First-principles data

We ran DFT-PBEsol on cubic perovskite potassium manganese trifluoride (spins ferromagnetic) and found that its net moment is 1.0 μB per atom.
When Ru3Sr2BaO9 (space group P4/mmm, no. 123) is calculated with MACE-MPA-0 (machine-learned potential), the elastic constant C44 is 66.16 GPa.
We ran DFT-PBEsol on InGaSe2 (space group P4/mmm) and found that its energy of formation is -0.4 eV per atom.
When SnAgLi2 (space group F-43m, no. 216) (at 10 GPa) is calculated with TPSS, the volume is 15 Å³ per atom. In experiments on SnAgLi2 (F-43m) at ambient pressure, the volume is 17.58 Å³/atom (diffraction).
When Ti6O (space group P-31m, no. 162) is calculated with revTPSS (remark: doubtful: it includes the strain energy of another functional's geometry), the energy of formation is -0.8 eV per atom.
We ran DFT-PBE on LaMnCo (space group Imma) and found that its net moment is 1.0 μB per atom.
When CoIrSi4 (space group R-3m, no. 166) (at 2 GPa) is calculated with r²SCAN+rVV10, the density of states within about 0.2 eV of the Fermi level is 0.293 states/eV per atom.
When PZT 50/50 (space group Pmm2, no. 25) (+0.5% biaxial strain in the (001) plane) is calculated with SCAN, the volume is 14 Å³ per atom.